Compound	Space group	Case	Functional	Remark	Result	experimental value
CoAlO3	R-3	pressure: 6 GPa	GGA-PBEsol	-	atomic volume 8 Å³ per atom	-
SrCaTi2O6	I-42m	+0.8% biaxial strain in the (001) plane	rigid-ion Morse (force field)	-	atomic volume 12 Å³ per atom	-
RbSbF6	R-3	biaxially strained by -2.4% in the (10-10) plane	AM05	-	atomic volume 17 Å³ per atom	-
2H-SnS2	P-3m1	-	PBE+D3(BJ)	-	Voigt–Reuss–Hill shear modulus 23.19 GPa; isotropic Young's modulus in the Voigt–Reuss–Hill (VRH) scheme 57.22 GPa; relative energy E_rel (reference: Fd-3m structure) -5.33 meV atom⁻¹; Poisson's ratio (Voigt–Reuss–Hill average) 0.234	-
GaSb	-	+3% axial strain along [111] at fixed cross-section	PET-OMAD-S (machine-learned potential)	-	minimum optical phonon frequency ω_min at the Γ point (imaginary modes negative) 201.8 cm^-1	-
In3GaSe4	P3m1	-	PET-OMat-S+D3(BJ) (machine-learned potential)	-	elastic tensor component C44 7.12 GPa	-
AlN	-	-1.5% strain applied along the [11-20] axis	rev-vdW-DF2	-	energy difference ΔE with respect to the unstrained lattice 2.481 meV atom⁻¹; uniaxial stress (tension positive) -5.095 GPa	-
ZrTiGe2	Amm2	-	LDA	-	maximum distance from Zr to its first-shell neighbors 3.206 Å	-
SrMn2As2	P-3m1	biaxially strained by +1% in the (0001) plane	LDA	not the ground state	net spin moment 0.9 μB per atom	-
Pd3Li	Pm-3m	-	revPBE	-	density of states within about 0.2 eV of the Fermi energy 1.049 states/eV per atom; average electron speed at the Fermi level 3.010 10⁵ m/s	-
wurtzite CdS	P63mc	biaxially strained by -1% in the (10-10) plane	GGA-PBEsol	without LO-TO splitting	highest phonon wavenumber at q = 0 (without LO–TO splitting) 300 cm^-1	CdS (F-43m): highest zone-centre phonon = 246 cm⁻¹ (film, 4.1 nm, 100 K, in situ resonant Raman)
Bi2RuTiO6	P4/mmm	-	GGA-PBEsol	-	atomic volume 12 Å³ per atom	-
HfZr3Se8	P-4m2	-	r2SCAN+D3(BJ)	-	calculated band gap 0.7 eV	-
Co2CuAl	P4/mmm	-	PW91	doubtful	average electron speed at the Fermi level 1.939 10⁵ m/s	-
CdTaO3	Pm-3m	keeping the HgTaO3 lattice	WC	-	density of states within about 0.2 eV of the Fermi energy 0.395 states/eV per atom	-
InGa2Al2P5	R3m	-	GGA-PBEsol	-	atomic volume 21 Å³ per atom	-
SnS	P4/nmm	-	rev-vdW-DF2	-	atomic volume 25 Å³ per atom	SnS (Pnma): volume = 24.19 Å³/atom (diffraction)
pyrochlore In2Mn2O7	-	collinear AFM, moments changing sign from one (001) plane to the next	GGA-PBEsol	-	atomic volume 10 Å³ per atom	-
Al2Ga2P3As	Pm	pressure: 1 GPa	GGA-PBE	-	atomic volume 21 Å³ per atom	-
Si2GeO6	C2	biaxially strained by +3.6% in the (001) plane	GGA-PBEsol	-	energy difference ΔE with respect to the unstrained lattice 6.783 meV atom⁻¹; mean in-plane stress σ∥ (positive = tensile) 2.418 GPa	-
ZrTi5N4O6	Cm	biaxially strained by -0.5% in the (001) plane	PBEsol+U	-	calculated band gap 2.2 eV	-
PtPdSi2	Pmc21	biaxially strained by +3.6% in the (010) plane	r²SCAN	-	density of states within about 0.2 eV of the Fermi energy 0.237 states/eV per atom; mean in-plane stress σ∥ (positive = tensile) 7.909 GPa	-
MgCdHgSe3	P3m1	-	PET-MAD-S 1.6 (machine-learned potential)	without LO-TO splitting	highest phonon wavenumber at q = 0 (without LO–TO splitting) 295 cm^-1	-
Cs4VO4	C2/c	-	PBE+U	-	atomic volume 26 Å³ per atom	-
SnPtTe4	-	sheet, +2.4% in-plane biaxial strain	GGA-PBEsol	doubtful: the gap is so narrow that the bands may be crossed or inverted	calculated Eg^dir 0.473 eV	-
HfTa2	Fd-3m	-	WC	-	density of states within about 0.2 eV of the Fermi energy 2.083 states/eV per atom	-
Sn2NbTiO6	I4mm	biaxially strained by +1.5% in the (001) plane	GGA-PBEsol	-	unit-cell parameter a 5.675 Å; lattice parameter c 8.078 Å; mass per unit volume 6.053 g/cm^3; avg. NN distance rNN 2.018 Å; shortest O–neighbor distance in the first coordination shell 1.797 Å; maximum distance from O to its first-shell neighbors 2.041 Å	-
W3S5Se	-	sheet, uniaxial Δa/a0 = +2.25%, with a the shortest lattice vector	GFN1-xTB (tight binding)	-	energy difference ΔE with respect to the unstrained lattice 4.936 meV atom⁻¹; uniaxial stress (tension positive) 2.276 N/m	-
Hf3W3C5	Cm	-	SCAN	-	density of states within about 0.4 eV of the Fermi energy 0.343 states/eV per atom	-
Sr3ZrTiO7	I4mm	-	rigid-ion Morse (force field)	-	atomic volume 14 Å³ per atom	-
Sr2TiNbO6	I4/m	+1% strain applied along the [100] axis	MACE-MPA-0 (machine-learned potential)	-	energy difference ΔE with respect to the unstrained lattice 0.831 meV atom⁻¹; uniaxial stress (tension positive) 2.039 GPa	-
MoWS4	P-6m2	biaxially strained by +1% in the (0001) plane	PBE+D3(BJ)	-	lattice strain perpendicular to the (0001) planes -0.320 %	-